Computed values

ordered CdS₀.₅Se₀.₅ (space group I2₁2₁2₁), -2% biaxial strain in the (001) plane by HSE06@PBE (remark: doubtful: the k-mesh, or the interpolation on it, may be too coarse) => theoretical energy band gap 1.6 eV
IrSi₄Ti₃ (space group Pm), -0.8% biaxial strain in the (001) plane by PET-OMat-S (machine-learned potential) => mean atomic volume 14 Å³/atom
MoPt (space group Pmma) by GGA-PBE (remark: doubtful: it includes the strain energy of another functional's geometry) => ΔHf -0.3 eV atom⁻¹
orthorhombic CuLiO₄V, -4.5% biaxial strain in the (010) plane, other dimensions held by GGA-PBEsol => ⟨dNN⟩ 1.783 Å, shortest bond length from O to its first coordination sphere 1.672 Å, maximum first-shell O–neighbour separation r_max 2.018 Å
ordered GeTe₀.₅Se₀.₅ (space group Pmc2₁), +2.4% biaxial strain in the (001) plane, other dimensions held by rVV10 (remark: without LO-TO splitting) => highest-frequency Γ mode without LO–TO splitting 198 cm-1
BeCGeTe (space group R3m), on the lattice of BeSnCTe by rev-vdW-DF2 => electronic DOS in a window of about ±0.2 eV centered on the Fermi energy 0.576 states/eV per atom, mean magnitude of the group velocity on the Fermi surface 5.890 10⁵ m/s
ordered Si₀.₅Ge₂.₅N₄ (space group I4̄), -1% biaxial strain in the (001) plane by r²SCAN => electron effective mass m* 0.25 m_e
Na₅RbS₆ (space group Amm2) by DFT-LDA => mean atomic volume 23 Å³/atom
Cr₃Li₂O₈S (space group R3̄m) by PET-OMat-S (machine-learned potential) => compression modulus 120 GPa
N₃NbTa₂ (space group P6̄) by LAK (remark: doubtful: it includes the strain energy of another functional's geometry) => ΔHf -1.2 eV atom⁻¹
wurtzite InSb (space group P63mc) by MACE-MPA-0 (machine-learned potential) => C44 16.79 GPa, Poisson's ratio from the Hill-averaged bulk and shear moduli 0.304, theoretical Vickers hardness (Hv, empirical model) 2.698 GPa, longitudinal wave velocity of the polycrystalline aggregate 3.413 km s⁻¹, transverse elastic wave velocity in the polycrystal 1.812 km s⁻¹, Debye temperature from elastic constants 182.4 K; vs lab value: InSb (F-43m): Poisson's ratio = 0.298 (isotropic average of measured elastic constants), longitudinal speed of sound = 3.59 km/s (293 K), transverse speed of sound = 1.91 km/s (293 K); InSb (zinc blende, F-43m): microindentation hardness = 225 kgf/mm², or 2.21 GPa (20 g load, PMT-3 microhardness tester); InSb (zincblende, F-43m): Debye temperature = 200 K (0 K)
Cr₂F₈LiNa (space group Immm), +1.6% biaxial strain in the (100) plane by GGA-PBEsol => maximum first-shell Cr–neighbour separation r_max 1.955 Å, strain perpendicular to the (100) plane -0.533 %